Simulation summary

Bi₃Sb₃Se₅S₄, nanosheet / LAK / computed band gap: 1.08 eV
ordered LiBa₀.₅Sr₀.₅B₃S₆ (P1) / PET-OMAD-S (machine-learned potential) / volume: 21.1 Å³/atom
PtNiAl2 (Pmn21), (100) surface, 4.1 Å film / SevenNet-0 (machine-learned potential) / surface energy: 1.65 J/m2
graphite (carbon) (P6₃/mmc), nanosheet, N = 2 layers / r2SCAN+rVV10 / cleavage energy: 0.40 J/m2
TaWGe2Si2 (Amm2) / DFT (LDA) / density of states within about 0.4 eV of the Fermi level: 0.275 states/eV per atom
germanium diselenide (Fdd2), germanium-site antimony (site 1 of 2), 1 of 12 replaced / DFT-PBE (remark: doubtful: it includes the strain energy of another functional's geometry) / substitution energy: 0.71 eV
In₂AlSb₂As (Imm2), (100) face, 6.6 Å slab / DFT-PBE / electron affinity: 4.52 eV
NaAgO (F4̄3m), (110) face, 3.9 Å slab / DFT-PBE (remark: doubtful: it includes the strain energy of another functional's geometry) / surface energy: 0.23 J/m2
Bi₂SSeTe (R3m), nanosheet, N = 2 layers / DFT (LDA) (remark: doubtful) / ionization energy: 5.19 eV
Zn2SiO4 (I-42d), Sb substituting for Zn, 1 in 8 / PBE+D3 (remark: doubtful: the moment doesn't fit the electron count, so bands are partly filled on this k-mesh) / computed widest gap near the Fermi level: 2.009 eV / computed gap between filled and empty levels: 0.000 eV; vs expt.: undoped Zn2SiO4 (willemite, R-3): band gap 5.4 eV
ordered Mg₀.₄Zn₀.₆S₀.₆Se₀.₄ (R3m), (112̄0) face, 5.9 Å slab / DFT-PBEsol / surface energy: 0.49 J/m2
ordered Mg₀.₅Cd₀.₂₅Zn₀.₂₅O (P3m1) / DFT-PBEsol (remark: doubtful) / static dielectric constant: 8.1
molybdenum diarsenide (C2/m) / DFT-PBEsol / density of states within about 0.2 eV of the Fermi level: 0.346 states/eV per atom
zirconium(IV) chloride (P2/c) / PBE+D3(BJ) / volume: 27.2 Å³/atom; vs expt.: volume 27.82 Å³/atom (diffraction)
ordered Sn₀.₅Ge₀.₅O₂ (P2₁/c), (001) face, 9.9 Å slab / HSE06@PBE / computed band gap: 2.02 eV
HfMoN2 (P-6m2), O substituting for N, 1 in 18 / WC / density of states within about 0.4 eV of the Fermi level: 0.316 states/eV per atom
Zr2NbN3 (P-3m1), (10-10) surface, 8.3 Å film / DFT-PBEsol / work function: 3.76 eV
Ga₂AlP₃ (I4̄m2), (100) face, 7.7 Å slab / GLLB-SC / computed smallest direct gap: 2.774 eV
Pd2AuSn2 (P3m1), (11-20) surface, 4.4 Å film / DFT-PBEsol / density of states within about 0.2 eV of the Fermi level: 0.507 states/eV per atom
BiSbSeTe₂, antimony-site zinc in a sheet, dopant: Zn, 14.3% / DFT-HSE06 (remark: doubtful) / net spin moment of the cell: 1 μB
Ga2AlP2As (P3m1), (11-20) surface, 3.9 Å film / rSCAN (remark: doubtful: it includes the strain energy of another functional's geometry) / surface energy: 0.68 J/m2
InScNBi (P3m1) / DFT-PBE / density of states within about 0.2 eV of the Fermi level: 0.426 states/eV per atom / mean Fermi velocity: 4.141 10⁵ m/s
In₆AlAs₇ (I4̄m2), neutral arsenic-on-indium antisite defect (site 2 of 3), pure-element reservoirs, 28-atom supercell / DFT-PBEsol / formation energy: 1.68 eV
GeSi5N8 (Pm), In substituting for Si (site 4 of 5), 1 in 10 / PBE+D3 (remark: doubtful: it includes the strain energy of another functional's geometry) / substitution energy: 5.99 eV